ordered Cd₀.₂₅Mg₀.₇₅S₀.₇₅Te₀.₂₅ [R3m] was studied in PET-OMat-S (machine-learned potential) (remark: without LO-TO splitting), where its ω_max(Γ) equals 305 cm⁻¹.
Within DFT-PBEsol, ordered Sc₀.₂₅Ga₀.₅In₀.₂₅N [Pmm2] is found to have an electron effective mass m* of 0.23 m_0.
Within M06, bismuthinite (bismuth sulfide) [Pnma] ([001] axis strained uniaxially by -1%) is found to have a calculated energy gap of 2.81 eV. Experimentally, unstrained Bi2S3 (orthorhombic, Pnma) has a band gap of 1.3 eV.
Within DFT-r2SCAN, barium iron niobate (Ba₂FeNbO₆) [P4/mmm] (P4/mmm ordering, 33% unlike pairs) is found to have a ρ_calc of 6.414 g/cm3 and an average nearest-neighbor distance of 2.149 angstrom.